ScPb2SbO6 (P4/mmm), -3% uniaxial strain along [110], other dimensions held
functional: optB88-vdW
calculated min. direct gap: 2.153 eV

AuNi3Sn4 (P2/m)
functional: PBEsol
ρ: 9.767 g/cm³
avg. NN distance r_NN: 2.550 Å
unit cell dimension a: 5.117 Å
b: 4.006 Å
c-axis length: 7.032 Å
β (conventional cell): 90.81 degrees

ordered Ge0.25Si0.75C (Cm), +2% biaxial strain in the (001) plane
functional: GFN1-xTB (tight binding)
calculated band-gap energy: 0.00 eV

2H-silicon carbide, +0.75% biaxial strain in the (0001) plane
functional: r²SCAN
lowest optical-branch frequency at the BZ center (negative for an imaginary mode): 270.1 cm-1

litharge-type tin monoxide, +2% biaxial strain in the (001) plane, other dimensions held
functional: LDA
remark: doubtful: the gap is so narrow that the bands may be crossed or inverted
calculated min. direct gap: 1.768 eV
experiment: unstrained SnO (P4/nmm): smallest direct gap = 2.5 eV

boron nitride (P-6m2), at 0.5 GPa
functional: rev-vdW-DF2
atomic volume: 8.7 Å^3/atom
experiment: BN (F-43m) at ambient pressure: volume = 5.91 Å³/atom (diffraction)

L21 MnFe2Si, -2% uniaxial strain along [111]
functional: LDA
DOS near E_F (about ±0.2 eV): 0.969 states/eV per atom
mean carrier speed at the Fermi energy: 1.382 10⁵ m/s
spin polarization near the Fermi level: 97.84 %
largest atomic spin magnetic moment: 2.710 μ_B

RuPdGe (P4/nmm), +1.5% biaxial strain in the (001) plane
functional: PBEsol
calculated band-gap energy: 0.00 eV

ordered Ga0.5Al0.5N (P3m1), -1% biaxial strain in the (0001) plane
functional: PBE
calculated band-gap energy: 2.32 eV

GaAlPAs (R3m), -0.5% biaxial strain in the (11-20) plane
functional: PBEsol
atomic volume: 21.4 Å^3/atom

HfSeTe (P-6m2)
functional: r2SCAN+rVV10
remark: doubtful: it includes the strain energy of another functional's geometry
formation enthalpy: -1.05 eV/atom

AlB5P6 (Amm2), at 4 GPa
functional: r²SCAN
DOS near E_F (about ±0.4 eV): 0.082 states/eV per atom